{"compound": "trigonal Rb₃SrCd₂Cl₉", "space_group": "P-3m1, no. 164", "method": "r²SCAN+rVV10 shifted to the HSE06 gap", "n_⊥c (λ = 589 nm)": 1.70, "refractive index along the c axis at 589 nm": 1.71}
{"compound": "trigonal RbAgRhF₆", "space_group": "P312, no. 149", "method": "r²SCAN shifted to the HSE06 gap", "n_⊥c (λ = 589 nm)": 1.23, "refractive index along the c axis at 589 nm": 1.55}
{"compound": "rhombohedral Na₄CdU₃N₈", "space_group": "R-3m, no. 166", "method": "r²SCAN shifted to the HSE06 gap", "n_⊥c (λ = 589 nm)": 3.01, "refractive index along the c axis at 589 nm": 2.31}
{"compound": "monoclinic SrNF", "space_group": "C2/m, no. 12", "method": "r²SCAN shifted to the HSE06 gap", "RI (λ = 589 nm, ⊥ ab plane)": 1.76, "n_b(589 nm)": 2.40, "refractive index n_a at 589 nm": 3.46}
{"compound": "triclinic C₁₆H₁₄N₂O₄Zn", "space_group": "P-1, no. 2", "method": "r²SCAN+rVV10 shifted to the HSE06 gap", "refractive index at 589 nm in a direction 10° from the b axis": 1.61, "refractive index for 589 nm light polarised at an angle of 19° to the a-axis": 1.68, "n (λ = 589 nm, E at 31° to c)": 1.83}
{"compound": "BaHoAuTe3", "space_group": "Cmcm", "method": "r²SCAN+rVV10 shifted to the HSE06 gap", "refractive index n_a at 589 nm": 3.42, "n_b(589 nm)": 3.42, "refractive index along the c axis at 589 nm": 3.54}
{"compound": "monoclinic C₃H₈N₂S₂", "space_group": "P2₁/c, no. 14", "method": "r²SCAN+rVV10 shifted to the HSE06 gap", "n (λ = 589 nm, E at 35° to c)": 1.71, "refractive index for 589 nm light polarised at an angle of 36° to the a-axis": 1.99, "n_b(589 nm)": 2.02}
{"compound": "C7H9N", "space_group": "C2/c", "method": "r²SCAN+rVV10 shifted to the HSE06 gap", "refractive index for 589 nm light polarised at an angle of 11° to the a-axis": 1.53, "n_b(589 nm)": 1.82, "n (λ = 589 nm, E at 49° to c)": 1.91}
{"compound": "monoclinic Sr₃Fe₂WO₉", "space_group": "C2/m, no. 12", "method": "r²SCAN+U shifted to the HSE06 gap", "n_b(589 nm)": 2.27, "refractive index for 589 nm light polarised at an angle of 48° to the a-axis": 2.28, "n (λ = 589 nm, E at 29° to c)": 2.29}
{"compound": "monoclinic C₂₀H₈Br₂O₂", "space_group": "P2₁/c, no. 14", "method": "r²SCAN+rVV10 shifted to the HSE06 gap", "refractive index for 589 nm light polarised at an angle of 28° to the a-axis": 1.60, "n (λ = 589 nm, E at 21° to c)": 2.23, "n_b(589 nm)": 2.58}
{"compound": "tetragonal AgGa₅S₈", "space_group": "P-42m, no. 111", "method": "r²SCAN shifted to the HSE06 gap", "n_⊥c (λ = 589 nm)": 2.46, "refractive index along the c axis at 589 nm": 2.52}
{"compound": "PbSeO3", "space_group": "P21/m", "method": "r²SCAN shifted to the HSE06 gap", "n (λ = 589 nm, E at 20° to c)": 2.09, "n_b(589 nm)": 2.15, "refractive index for 589 nm light polarised at an angle of 36° to the a-axis": 2.21, "measured": "refractive index = 2.14 (mineral optics)"}
{"compound": "Al10Si2O19", "space_group": "Pm", "method": "r²SCAN shifted to the HSE06 gap", "refractive index for 589 nm light polarised at an angle of 21° to the a-axis": 1.60, "n (λ = 589 nm, E at 21° to c)": 1.61, "n_b(589 nm)": 1.62}
{"compound": "C24H26Cl2CoN4O16", "space_group": "P-1", "method": "r²SCAN+rVV10 shifted to the HSE06 gap", "n (λ = 589 nm, E at 43° to c)": 1.71, "refractive index for 589 nm light polarised at an angle of 35° to the a-axis": 1.87, "refractive index at 589 nm in a direction 33° from the b axis": 1.99}
{"compound": "orthorhombic BaAuCmSe₃", "space_group": "Cmcm, no. 63", "method": "r²SCAN+rVV10 shifted to the HSE06 gap", "refractive index n_a at 589 nm": 3.10, "n_b(589 nm)": 2.96, "refractive index along the c axis at 589 nm": 3.08}
{"compound": "monoclinic Cd₃GeSe₂F₆", "space_group": "C2/m, no. 12", "method": "r²SCAN shifted to the HSE06 gap", "refractive index for 589 nm light polarised at an angle of 25° to the a-axis": 2.00, "n_b(589 nm)": 2.08, "n (λ = 589 nm, E at 29° to c)": 2.19}
{"compound": "tetragonal KCdP", "space_group": "P4/nmm, no. 129", "method": "r²SCAN+rVV10 shifted to the HSE06 gap", "n_⊥c (λ = 589 nm)": 3.23, "refractive index along the c axis at 589 nm": 3.14}
{"compound": "ordoñezite (ZnSb₂O₆)", "method": "r²SCAN shifted to the HSE06 gap", "n_⊥c (λ = 589 nm)": 1.98, "refractive index along the c axis at 589 nm": 2.06}
{"compound": "triclinic CaZrGeO₅", "space_group": "P-1, no. 2", "method": "r²SCAN shifted to the HSE06 gap", "refractive index for 589 nm light polarised at an angle of 48° to the a-axis": 1.84, "refractive index at 589 nm in a direction 40° from the b axis": 1.87, "n (λ = 589 nm, E at 19° to c)": 1.92}
{"compound": "Li3CeS3", "space_group": "R-3", "method": "r²SCAN shifted to the HSE06 gap", "n_⊥c (λ = 589 nm)": 1.99, "refractive index along the c axis at 589 nm": 2.00}
{"compound": "Ba2Co(BO3)2", "space_group": "C2/m", "method": "r²SCAN+U shifted to the HSE06 gap", "refractive index n_a at 589 nm": 1.78, "refractive index at 589 nm in a direction 14° from the b axis": 1.82, "n (λ = 589 nm, E at 31° to c)": 1.82}
{"compound": "Cs2MgZnCl6", "space_group": "R-3m", "method": "r²SCAN+rVV10 shifted to the HSE06 gap", "n_⊥c (λ = 589 nm)": 1.77, "refractive index along the c axis at 589 nm": 1.78}
{"compound": "monoclinic Rb₂PO₃", "space_group": "C2/m, no. 12", "method": "r²SCAN shifted to the HSE06 gap", "refractive index for 589 nm light polarised at an angle of 6° to the a-axis": 1.58, "n_b(589 nm)": 1.59, "refractive index (589 nm, nearly ⊥ ab plane)": 1.60}
{"compound": "FrAsTeO6", "space_group": "P312", "method": "r²SCAN shifted to the HSE06 gap", "n_⊥c (λ = 589 nm)": 1.79, "refractive index along the c axis at 589 nm": 1.73}
{"compound": "triclinic C₁₂H₁₀ClIN₂", "space_group": "P-1, no. 2", "method": "r²SCAN+rVV10 shifted to the HSE06 gap", "refractive index for 589 nm light polarised at an angle of 46° to the a-axis": 1.82, "refractive index for 589 nm light polarised at an angle of 45° to the a-axis": 1.96, "n (λ = 589 nm, E at 30° to c)": 2.36}
{"compound": "monoclinic BaAgVS₄", "space_group": "P2₁/m, no. 11", "method": "r²SCAN+rVV10 shifted to the HSE06 gap", "refractive index for 589 nm light polarised at an angle of 25° to the a-axis": 3.23, "n_b(589 nm)": 3.23, "n (λ = 589 nm, E at 43° to c)": 3.45}
{"compound": "Na2AgPdCl6", "space_group": "P1", "method": "r²SCAN shifted to the HSE06 gap", "n (λ = 589 nm, E at 46° to c)": 1.18, "n (λ = 589 nm, E at 45° to c)": 2.05, "refractive index for 589 nm light polarised at an angle of 38° to the a-axis": 2.25}
{"compound": "Na3CeBr6", "space_group": "C2", "method": "r²SCAN+U shifted to the HSE06 gap", "refractive index (589 nm, nearly ⊥ ab plane)": 1.63, "refractive index for 589 nm light polarised at an angle of 5° to the a-axis": 1.64, "n_b(589 nm)": 1.65}
{"compound": "monoclinic KCuP₂O₆", "space_group": "C2/c, no. 15", "method": "r²SCAN shifted to the HSE06 gap", "refractive index along the c axis at 589 nm": 1.59, "n_b(589 nm)": 1.61, "refractive index at 589 nm normal to the bc plane": 1.62}
{"compound": "C16H14N4OS", "space_group": "P-1", "method": "r²SCAN+rVV10 shifted to the HSE06 gap", "refractive index for 589 nm light polarised at an angle of 40° to the a-axis": 1.74, "n (λ = 589 nm, E at 48° to c)": 1.92, "refractive index at 589 nm in a direction 7° from the b axis": 1.95}
{"compound": "trigonal KMnTeO₆", "space_group": "P312, no. 149", "method": "r²SCAN shifted to the HSE06 gap", "n_⊥c (λ = 589 nm)": 2.25, "refractive index along the c axis at 589 nm": 2.27}
{"compound": "triclinic C₁₂H₁₄O₄S₃", "space_group": "P-1, no. 2", "method": "r²SCAN+rVV10 shifted to the HSE06 gap", "refractive index for 589 nm light polarised at an angle of 24° to the a-axis": 1.63, "n (λ = 589 nm, E at 23° to c)": 1.93, "refractive index at 589 nm in a direction 25° from the b axis": 2.06}